DFT results

| crystal | symmetry | case | experiment | method | remark | result |
|---|---|---|---|---|---|---|
| CuTaS3 | Pnma | - | optical gap = 1.0 eV (roughly, at an unstated temperature, by diffuse reflectance, on a powder) | PBE0 | doubtful: the step to a band edge, which was taken from another method's bands, may not hold here | calculated smallest direct gap 1.651 eV |
| tungsten trisulphide | Pm-3m | - | - | LDA | doubtful | lowest ω_opt(Γ) (< 0 if imaginary) 61.98 cm^-1 |
| ordered KBr0.5I0.5 | P4/mmm | - | - | PBEsol | - | direction-averaged hole mass m_h (harmonic mean) 1.043 m₀; isotropic shear modulus μ (Hill approximation) 6.91 GPa; Hill-averaged Young's modulus 17.69 GPa; elastic stiffness c11 22.36 GPa; elastic stiffness c12 13.95 GPa |
| In5AlP6 | P-4m2 | at 1.5 GPa | - | HSE06@PBE | - | calculated energy band gap 1.81 eV |
| RuGe2 | Fm-3m | - | - | PET-OMat-S (machine-learned potential) | - | ΔH_f -0.04 eV atom⁻¹ |
| L12 ScPd3 | Pm-3m | - | - | r²SCAN+rVV10 | - | density of states within about 0.2 eV of the Fermi energy 0.584 states/eV per atom; average v_F 4.066 10⁵ m/s; isotropic shear modulus μ (Hill approximation) 68.54 GPa; Hill-averaged Young's modulus 180.9 GPa; elastic stiffness c11 224.8 GPa; elastic stiffness c12 138.6 GPa |
| BaCaW2O8 | I-4 | pressure: 15 GPa | - | PBE0@PBE | - | calculated energy band gap 6.60 eV |
| cubic perovskite barium titanium oxide | - | ε_[110] = -0.5%, uniaxial | unstrained BaTiO3 (cubic, Pm-3m): density = 6.02 g/cm³ | PBEsol | - | calculated density 6.166 g/cm³; mean nearest-neighbour (NN) spacing 2.149 Å; shortest O nearest-neighbour distance 1.985 Å; d_max from O to its first coordination shell 1.992 Å; mean transverse strain ε_trans 0.115 % |
| Hf3NbFe8 | P3m1 | ε_[0001] = -1.6%, uniaxial | - | PBE | - | V/N 13.8 A^3/atom |
| cubic SrTiO3 | Pm-3m | - | band gap = 3.2 eV (298 K) | RPBE | - | calculated energy band gap 1.86 eV |
| BiSbSe2Te | R3m | (0001) in-plane biaxial strain of -1.2% | unstrained BiSbSe2Te (alloy, R-3m): band gap = 0.26 eV (5 K, onset of infrared transmittance) | B3LYP | - | calculated smallest direct gap 1.031 eV |
| indium(II) telluride | C2/m | - | - | PBE+D3(BJ) | without LO-TO splitting | highest optical phonon frequency at Γ 183 cm^-1 |
| Pb2Ti2N3F3 | Pmmm | - | - | SevenNet-l3i5 (machine-learned potential) | - | lowest ω_opt(Γ) (< 0 if imaginary) -187.2 cm^-1 |
| CaCu5-type lanthanum pentanickel | - | +1% equibiaxial strain in (0001), other strain components zero | - | PBEsol | - | magnetic moment 0.21 μB per atom |
| Na6GeS | P-6m2 | pressure: 2 GPa | - | PBEsol | - | unit-cell parameter a 4.953 Å; c 8.725 Å; calculated density 2.174 g/cm³; mean nearest-neighbour (NN) spacing 2.852 Å; shortest Na nearest-neighbour distance 2.810 Å; d_max from Na to its first coordination shell 3.254 Å |
| Ni2AuSn | P4/mmm | (001) in-plane biaxial strain of +3.6% | - | PBE | - | strain perpendicular to the (001) plane -5.668 % |